Calculated properties

At the PET-OMat-S (machine-learned potential) level, orthorhombic CrSi2 (chromium disilicide) (Fddd) (+2% biaxial strain in the (001) plane) shows a strain energy of 8.158 meV per atom and an average in-plane normal stress (+ tensile, − compressive) of 5.352 GPa.

According to DFT-LDA, InAl2PAs2 (I-4m2) has an isotropic aggregate VS of 2.992 km s⁻¹ and an elastic-constant Debye temperature TD of 349.1 K.

According to MACE-MPA-0 (machine-learned potential), orthorhombic RbBa2TaO5 (Immm) has a ΔHf of -2.79 eV per atom.

At the r2SCAN meta-GGA level, triclinic ordered CdSn0.5Si0.5As0.5Sb1.5 (P1) shows a ΔHf of -0.07 eV per atom.

At the rigid-ion Morse (force field) level, cubic Zn6TiO8 (Fm-3m) (+0.75% uniaxial strain along [111]) shows an atomic volume of 9.9 A^3/atom.

According to HSE06 hybrid DFT, In4HgSeTe2 (P2/m) has a calculated energy gap of 0.00 eV.

According to HSE06+BSE, monoclinic Ca2Si3O8 (C2/m) has a refractive index at λ = 589 nm from the Bethe–Salpeter equation of 1.817.

According to r2SCAN+rVV10, tetragonal CoNiIr4 (P4/mmm) has an atomic volume of 13.0 A^3/atom.

At the DFT (PBEsol) level, α-cristobalite silica (+1% uniaxial strain along [001]) shows a strain energy of 0.193 meV per atom and a uniaxial stress (tension positive) of 0.426 GPa.

When unstrained KTaO3 (Pm-3m) is measured, the smallest direct gap is 4.35 eV (single crystal, spectroscopic ellipsometry). According to HSEsol, cubic KTaO3 (KTO) (Pm-3m) (+1.2% shear strain between [001] and [110]) has a calculated smallest valence-to-conduction band gap at the same k-point of 4.147 eV, a strain energy of 0.614 meV per atom and a τ of 1.321 GPa.

Experimentally, MgTe (P63mc) has a volume of 33.00 Å³/atom (diffraction). According to r2SCAN meta-GGA, tetragonal MgTe (magnesium telluride) (P4_2/mnm) has an atomic volume of 35.2 A^3/atom.

According to r2SCANh, LiGeN (P63mc) has a calculated smallest valence-to-conduction band gap at the same k-point of 3.324 eV.

As measured, unstrained ZnSe (sphalerite, F-43m) has a band gap of 2.58 eV (at Γ). At the DFT (PBEsol) level, zinc-blende ZnSe (F-43m) (+0.5% uniaxial strain along [110]) shows a calculated smallest valence-to-conduction band gap at the same k-point of 1.211 eV.

At the HSE06 hybrid DFT level, Ga7NAs6 (I-4m2) shows a calculated smallest valence-to-conduction band gap at the same k-point of 0.893 eV and a hole effective mass mh* harmonically averaged over directions of 0.140 mₑ.

At the Tersoff (force field) level, rhombohedral ordered Si0.25Ge0.75 (R3m) (-3% biaxial strain in the (0001) plane) shows a strain energy of 25.02 meV per atom and an average in-plane normal stress (+ tensile, − compressive) of -6.334 GPa.

According to HISS, orthorhombic Mg3Hf2TiIr3Ga3 (Imm2) (+2.4% biaxial strain in the (001) plane) has a calculated smallest valence-to-conduction band gap at the same k-point of 1.755 eV.

According to DFT-LDA, AgZn2InO4 (I-42m) has an atomic volume of 13.2 A^3/atom.

According to PET-OMat-S (machine-learned potential), Ta3Mo3Al2C4 (P-3m1) has an atomic volume of 13.0 A^3/atom.

According to HSE06 hybrid DFT, LiYAuAl (F-43m) (remark: doubtful: it includes the strain energy of another functional's geometry) has a ΔHf of -0.68 eV per atom.

According to HSE06 hybrid DFT, BaCl4 (P-1) has a calculated smallest valence-to-conduction band gap at the same k-point of 4.153 eV.

At the r2SCAN meta-GGA level, tetragonal SrAgLiSi2 (I-4m2) shows a calculated energy gap of 0.00 eV.

According to SevenNet-l3i5 (machine-learned potential), rhombohedral ordered Mg0.2Hg0.4Zn0.4O (R3m) has a ΔHf of -1.10 eV per atom.

According to DFT (PBEsol), hexagonal Sn2PbSi (P-6m2) (remark: without LO-TO splitting) has a top zone-centre optical mode of 402 1/cm.

According to HSE06 hybrid DFT, monoclinic Pt3Pd6TlCd2 (C2/m) has an electronic DOS in a window of about ±0.4 eV centered on the Fermi energy of 0.509 states/eV per atom.